According to DFT (r2SCAN), a (001) slab of HgZnGeS₄ [I-4, No. 82] has an E_surf of 0.41 J/m².
According to r2SCAN+U+rVV10, TaVO₅ [P4/n, No. 85] has a net magnetization of 0.00 μB per atom.
At the hybrid DFT (HSE06) level, ZnGaAlHfN4 [I-4] shows a net magnetization of 0.00 μB per atom.
At the isotropic Eliashberg theory in r2SCAN level, RaAu [Pnma, No. 62] shows an isotropic Eliashberg Tc (r2SCAN) of 0.0 K.
According to DFT (r2SCAN), PtZn₄ [I4/m, No. 87] has a formation energy from the elements of -0.34 eV per atom.
According to DFT (r2SCAN), β-V2O5 [P21/m] has a high-frequency relative permittivity of 6.11. In the lab, V2O5 (Pmmn) shows an electronic permittivity of 4.
At the optB86b-vdW level, CuAl5 [Cmcm] shows a net magnetization of 0.00 μB per atom.
According to DFT (r2SCAN), MgAgP [F-43m] has a mass density of 4.84 g/cm3, an E_coh per atom of 2.86 eV per atom and an electronic density of states at the Fermi level N(EF) of 0.006 per eV per atom.
According to DFT (r2SCAN), a (211) slab of Mg₃Rh₄Al [Im-3m, No. 229] has a work function Φ of 4.16 eV.
According to r2SCAN+U, Mo₂Si₂O₇ [P-31m, No. 162] has a proportion of the positive part of the thermal expansion coefficient α at 300 K cancelled by phonons with Grüneisen parameter γ < 0, from r2SCAN with a Hubbard U correction of 68 %, an αV/3 (r2SCAN+U, full QHA, 300 K) of 0.7 ×10⁻⁶ K⁻¹ and an adiabatic-to-isothermal elastic relaxation strength at 300 K calculated with r2SCAN+U of 0.10 parts per thousand.
At the Ziman's formula (on r2SCAN's electron-phonon coupling, with PBEsol's spin-orbit correction) level, La₃Bi₂Te₃ [I4/mmm, No. 139] shows a (1/ρ)(dρ/dT) of the phonon-limited resistivity at 300 K in r2SCAN with any SOC correction of 0.342 % per K.
At the r2SCAN+rVV10 level, CuSeS [P213] shows a formation energy from the elements of -0.16 eV per atom.
According to DFT (r2SCAN), cubic titanium(IV) pyrophosphate [Pa-3, No. 205] has a net magnetization of 0.00 μB per atom.
At the r2SCAN+rVV10 level, KAgS [Cmcm] shows a volume of 29.2 Å³ per atom.
At the DFT (r2SCAN) level, alpha-Fe2O3 [R-3c] shows a site magnetic moment (max.) of 3.70 Bohr magnetons, a spontaneous magnetization of 0.00 T and a ferromagnetic stabilization energy relative to the lowest competing magnetic order of -398 meV per magnetic atom. As measured, it has an ordered moment of 5 μB (α, corundum, for Fe, approximate, neutron diffraction) and a saturation magnetisation of 0.00302 T (α (hematite, corundum type), weak ferromagnetism of canted antiferromagnet, approximate).
According to AMSET without the carriers' screening of phonons (r2SCAN's bands fitted to HSE06's, with spin-orbit coupling), Y₃AgCuAuTe₆ [P3, No. 143] (temperature: 900, bands: hse06, carriers: holes, doping: 19) has a hole mobility at 900 K (AMSET) of 22 cm²/(V s), a hole mobility μh at 900 K along the second-highest-mobility axis (AMSET) of 22 cm²/(V s), a polar optical phonon (POP) fraction of intrinsic hole scattering at 900 K of 97 %, an intrinsic hole–polar-phonon scattering rate at 900 K of 174.0 per ps, an AMSET-calculated mobility at 900 K for a hole concentration of 10¹⁹ cm⁻³ of 21 cm²/(V s) and a σ (p = 10¹⁹ cm⁻³, 900 K, AMSET) of 33 S/cm.
At the hybrid DFT (HSE06) level, Na3Li3Lu4O9 [P21/m] shows a volume of 12.3 Å³ per atom.
According to DFT (r2SCAN), Dy₆ReO₁₂ [R-3, No. 148] (remark: 4f moments left out; the magnetic order is undecided) has a net magnetization of 0.05 μB per atom.
According to a learned potential, on a structure that the potential relaxed and DFT didn't, RuWO₄ [I4₁md, No. 109] has a volume of the MLFF-optimized structure without DFT optimization of 10.79 Å³ per atom, a formation energy from a machine-learning potential on its own relaxed structure without DFT relaxation of -1.700 eV per atom and a MLIP energy above competing phases (MLIP-relaxed structure, no DFT relaxation) of 46 meV atom⁻¹.
At the DFT (r2SCAN) level, MgTaC2 [R-3m] shows a majority-minus-minority spin polarisation of the current of 0.00 %, a smallest principal plasma frequency of 3.51 eV, a maximum directional plasma frequency ωp,max of 5.82 eV, a ρλ product of 11.4 10⁻¹⁶ Ω m², a (ρλ)_min (best transport axis) of 9.2 10⁻¹⁶ Ω m² and a product of bulk resistivity and mean free path along the least favourable axis of 22.5 10⁻¹⁶ Ω m².
At the DFT (r2SCAN) level, Cs₃Ge [C2, No. 5] shows a mass density of 2.49 g/cm3, a formation energy with respect to competing phases of 40 meV atom⁻¹, an E_coh per atom of 1.60 eV per atom and an electronic density of states at the Fermi level N(EF) of 0.62 per eV per atom.
According to HSEsol, AgMgGaSe3 [Cm] has a high-frequency relative permittivity of 6.00, a frequency of the lowest-lying optic mode at the zone centre of 38 cm⁻¹ and a max. Gamma-point phonon frequency (incl. LO/TO splitting) of 333 cm⁻¹.
According to r2SCAN+rVV10, Y₂BiTe₃ [P-4m2, No. 115] has a net magnetization of 0.00 μB per atom.
According to Boltzmann equation in PET-MAD, on a structure that the potential relaxed and DFT didn't, Zn3BeS4 [P-43m] (temperature: 300) has a direction-averaged lattice thermal conductivity at 300 K from the phonon BTE with a machine-learning interatomic potential of 19.86 W/(m·K), a highest principal lattice thermal conductivity at 300 K from the Peierls–Boltzmann equation with a machine-learned force field of 19.86 W/(m·K), a LTC in the most thermally resistive direction at 300 K from the phonon Boltzmann equation with MLIP force constants of 19.86 W/(m·K), a lattice thermal conductivity anisotropy ratio κ_max/κ_min at 300 K (BTE, machine-learned potential) of 1.00, an average isotopically pure lattice thermal conductivity at 300 K (BTE, machine-learning potential) of 21.79 W/(m·K) and a mean ratio of phonon linewidth to phonon frequency at 300 K from the Boltzmann equation with MLIP force constants of 0.75 %.
At the hybrid DFT (HSE06) level, Ti₂Ta₂O₉ [C2/m, No. 12] (temperature: 300) shows a κL along c at 300 K (HSE06, phonon BTE) of 4.42 W/(m·K).
At the DFT (r2SCAN) level, dilithium peroxide [C2/m, No. 12] shows a B0 of 64 GPa. In the lab, LiO (P63/mmc) shows a bulk modulus of 94.77 GPa (powder, synchrotron XRD in a diamond anvil cell to 57 GPa).
According to HSE06, with r2SCAN's spin-orbit correction, GeSiS₄ [I-4, No. 82] (wavelength: 248, thickness: 2000, diameter: 50, bias: 3, gap: HSE06, bands: semilocal) has a computed energy gap of the photodiode's absorbing layer of 3.64 eV.
At the r2SCAN+rVV10 level, In2Se3 [Pna21] shows a computed energy band gap of 0.86 eV. Experiment gives In2Se3 (phase not stated) a band gap of 1.29 eV (indirect).
According to r2SCAN+U, Cs₅Tl₃Ni₈Cr₁₂O₄₈ [R3, No. 146] has a shear modulus μ of 36 GPa and a Young's modulus (Y) of 89 GPa.
According to Boltzmann equation in r2SCAN, Cu3TaTe4 [P-43m] (temperature: 300) has a lattice thermal conductivity (κxx + κyy + κzz)/3 at 300 K (r2SCAN, BTE) of 4.43 W/(m·K), a lattice thermal conductivity along the least conductive direction at 300 K (BTE, r2SCAN) of 4.43 W/(m·K), a κL,max/κL,min at 300 K (r2SCAN, BTE) of 1.00, a r2SCAN Boltzmann-equation mean phonon linewidth relative to frequency at 300 K of 1.26 % and a Wigner coherence term as a fraction of the total lattice thermal conductivity at 300 K (r2SCAN, Boltzmann transport) of 0.98 %.
At the r2SCAN+rVV10 level, Ag₃AlTe₃ [P2₁, No. 4] shows a mass density of 6.27 g/cm3 and an E_coh per atom of 3.16 eV per atom.
At the DFT (r2SCAN) level, a (1-12) slab of Ca₄LaBiTa₂O₁₂ [P1, No. 1] shows an E_surf of 1.18 J/m².